DFT results

monoclinic YNbS4 (C2/c) by HSE06 -> theoretical band-gap energy 1.0 eV
monoclinic PdSeBr (C2/m) by vdW-DF-cx -> effective mass of electrons 0.48 m₀
orthorhombic Co2Pt6Ni (Fmmm) by EAM (force field) -> mean atomic volume 14 A^3/atom
orthorhombic SrPbHf2O6 (Pmma), Pmma configuration, 33% heteroatomic pairs by PBEsol -> photon energy at which the absorption coefficient reaches 10 μm⁻¹ 4.115 eV, reflectance (589 nm) 17.70 %, n(589 nm) 2.452, optical extinction coefficient at a wavelength of 589 nm 0.000, n(193 nm) 2.233, optical extinction coefficient at a wavelength of 193 nm 1.669
monoclinic InSbS (C2/m) by M08-SO -> theoretical minimum direct band gap 3.424 eV
tetragonal Pt3Ni (P4/mmm), uniaxially strained by +1.6% along [001], zero transverse strain by r²SCAN -> density of states within about 0.2 eV of the Fermi energy 0.817 states/eV per atom, average Fermi velocity 4.896 10⁵ m/s, spin polarisation near the Fermi level -31.46 %, max. atomic spin moment m_s 1.079 Bohr magnetons, elastic strain energy 3.595 meV/atom, uniaxial tensile stress (negative in compression) 5.014 GPa
monoclinic Sr2AgAuO4 (C2/m) by PBEsol -> bulk modulus 92 GPa
triclinic C12H18Cd2Cl4N6Te2 (P-1) by rVV10 -> E_form -0.2 eV atom⁻¹
Sr4Ag3Sn (Pmm2), +1% biaxial strain in the (001) plane by AM05 -> density of states within about 0.2 eV of the Fermi energy 0.678 states/eV per atom
orthorhombic Ti6CuRhPt4 (Pmmm) by PET-OMAD-S (machine-learned potential) -> relative energy vs. I4/mmm ordering 3.472 meV/atom
tetragonal CuO (P4_2/mmc), (110) plane strained biaxially by +1.5% by r²SCAN -> unit-cell edge length a 2.881 Å, unit cell dimension c 5.213 Å, calculated density 6.112 g/cm³, mean nearest-neighbor separation 1.942 Å, min. Cu–1NN distance 1.942 Å, largest Cu–ligand distance in the first coordination shell 1.942 Å; vs experimental value: unstrained CuO (C2/c): density 6.4 g/cm³ (293 to 298 K)
monoclinic ordered MoS0.5Se1.5 (Cm), external pressure of 1 GPa by r2SCAN+rVV10 -> unit-cell edge length a 11.75 Å, lattice parameter b 6.506 Å, unit cell dimension c 8.582 Å, calculated density 6.297 g/cm³, mean nearest-neighbor separation 2.478 Å, min. Se–1NN distance 2.487 Å
rhombohedral Cs2LuScSe4 (R-3m) by SevenNet-0 (machine-learned potential) -> shear modulus (VRH average) 18.51 GPa, E_VRH 47.41 GPa, elastic stiffness constant C11 61.55 GPa, elastic stiffness constant C12 21.76 GPa, elastic stiffness constant C13 22.34 GPa, elastic stiffness constant C33 68.44 GPa
trigonal BaZn2As2 (P-3m1), (0001) plane strained biaxially by -1% by r²SCAN -> mean atomic volume 24 A^3/atom; vs experimental value: unstrained BaZn2As2 (Pnma): volume 23.19 Å³/atom (diffraction)
rhombohedral Ge3Bi2Se6 (R3m), external pressure of 1.5 GPa by r2SCAN+rVV10 -> volume change -4.150 %
cubic NiGe (F-43m) by SCAN (remark: doubtful: it includes the strain energy of another functional's geometry) -> E − E(P213) 448.9 meV/atom
orthorhombic WTeO6 (Cmmm) by PBEsol (remark: doubtful) -> direction-averaged hole mass m_h (harmonic mean) 1.684 m₀
KInI3 (R3) by PET-MAD-S 1.6+D3(BJ) (machine-learned potential) (remark: without LO-TO splitting) -> highest-frequency Γ mode without LO–TO splitting 123 cm⁻¹
monoclinic IrNiCu5 (Cm) by PBEsol -> mean atomic volume 12 A^3/atom
orthorhombic Sc2MnCuIn4 (Amm2) by LDA (remark: doubtful: it includes the strain energy of another functional's geometry) -> E_form -0.2 eV atom⁻¹
cubic VPd7 (Fm-3m) by MACE-MPA-0 (machine-learned potential) -> longitudinal sound speed in the polycrystalline material 4.754 km s⁻¹, transverse wave speed c_T in a polycrystalline solid 2.396 km s⁻¹, elastic Debye temperature θ_D 322.8 K
trigonal RbCrTe2O8 (P-3) by PBEsol (remark: doubtful: the gap is so narrow that the bands may be inverted) -> effective mass of electrons 0.57 m₀
orthorhombic Hf3Ru4Ge4 (Immm), with the lattice vectors of Hf3Ni4Ge4 by r²SCAN -> mean nearest-neighbor separation 2.462 Å, mean distance d_avg of the 10 nearest atoms from the Ru site 2.628 Å
tetragonal Fe6Mn3PdNi2 (P4/mmm) by SevenNet-0 (machine-learned potential) -> E_form 0.0 eV atom⁻¹
hexagonal Fe4C2AsSe (P-6m2) by r²SCAN -> E_form 0.3 eV atom⁻¹
RuMoS4Cl (P4/nmm) by rVV10 (remark: without LO-TO splitting) -> highest-frequency Γ mode without LO–TO splitting 487 cm⁻¹
VOCl2 (C2/m) by r2SCAN+rVV10 -> calculated density 3.155 g/cm³, mean nearest-neighbor separation 2.088 Å, unit-cell edge length a 12.22 Å, lattice parameter b 3.580 Å, unit cell dimension c 3.457 Å, lattice parameter β (conventional cell) 106.4 deg; vs experimental value: VOCl2 (Immm): density 2.88 g/cm³ (293 K, pycnometry)
monoclinic Y3Ga3In2N8 (P2/m) by PET-OMAD-S+D3(BJ) (machine-learned potential) -> frequency of the lowest Γ-point optical mode (negative values denote imaginary frequencies) -138.4 cm⁻¹
rhombohedral Pb3MgSe4 (R-3m), -0.75% uniaxial strain parallel to [1-100] by r²SCAN -> effective mass of electrons 0.24 m₀
orthorhombic Y5Ga3N8 (C222), with the lattice vectors of Sc5Ga3N8 by HSE06 -> theoretical minimum direct band gap 1.854 eV, median energy of optical excitations 7.718 eV
TaMoN2 (P-6m2) by RPA@r2SCAN -> E_form -0.7 eV atom⁻¹
HfTiSe2Te2 (P3m1) by LDA (remark: doubtful: the average over energy may be far from the value at the Fermi level itself, and can even change the other way) -> density of states within about 0.4 eV of the Fermi energy 0.420 states/eV per atom